{"compound": "C1 N4 Nb4 Ti1", "space_group": "R3m", "system": "at 2.5 GPa", "method": "r²SCAN", "atomic volume [Å3/atom]": 10.5}
{"compound": "ordered Ge0.75Si0.25", "space_group": "R-3m", "method": "GFN1-xTB (tight binding)", "atomic volume [Å3/atom]": 23.7}
{"compound": "Al1 C1 Hf1 Nb1", "space_group": "P-6m2", "system": "P-6m2 order with 33% unlike pairs", "method": "MACE-MPA-0 (machine-learned potential)", "atomic volume [Å3/atom]": 15.8}
{"compound": "Hf4 Si8 Ta3 Ti1", "space_group": "Pmm2", "method": "r2SCAN+D3(BJ)", "atomic volume [Å3/atom]": 16.3}
{"compound": "Mn3 Mo3 Pt2", "space_group": "P-6m2", "method": "MACE-MPA-0 (machine-learned potential)", "atomic volume [Å3/atom]": 14.8}
{"compound": "β-manganese monoboride", "system": "+2% uniaxial strain along [100]", "method": "GGA-PBE", "atomic volume [Å3/atom]": 8.4, "expt.": "unstrained MnB (Pnma): volume 8.58 Å³/atom (diffraction)"}
{"compound": "Al1 Ga5 N6", "space_group": "P3m1", "method": "LAK", "atomic volume [Å3/atom]": 11.6}
{"compound": "C5 Si7", "space_group": "Cm", "method": "GGA-PBEsol", "atomic volume [Å3/atom]": 12.4}
{"compound": "C1 N5 Nb3 Ru3", "space_group": "P4mm", "method": "GGA-PBEsol", "atomic volume [Å3/atom]": 10.1}
{"compound": "As2 Ba1 Ga2", "space_group": "P2_1/c", "method": "PET-OMat-S (machine-learned potential)", "atomic volume [Å3/atom]": 26.9, "expt.": "volume 25.62 Å³/atom (200 K, diffraction)"}
{"compound": "Al2 Co9 Ge1", "space_group": "P-3m1", "method": "GGA-PBEsol", "atomic volume [Å3/atom]": 10.9}
{"compound": "Al1 As1 Rh4 Zr2", "space_group": "R-3m", "method": "r²SCAN", "atomic volume [Å3/atom]": 15.8}
{"compound": "Ir3 Se8", "space_group": "R-3", "method": "MACE-MPA-0 (machine-learned potential)", "atomic volume [Å3/atom]": 20.2}
{"compound": "GeBiSbTe4", "space_group": "C2/m", "system": "-0.8% biaxial strain in the (001) plane", "method": "GGA-PBEsol", "atomic volume [Å3/atom]": 29.4}
{"compound": "Ag2 Cu1 Sn1", "space_group": "Pmn2_1", "system": "-1.6% biaxial strain in the (100) plane", "method": "GGA-PBEsol", "atomic volume [Å3/atom]": 16.5}
{"compound": "N5 Sc3 Y2", "space_group": "R-3m", "method": "PET-OMat-S+D3(BJ) (machine-learned potential)", "atomic volume [Å3/atom]": 12.5}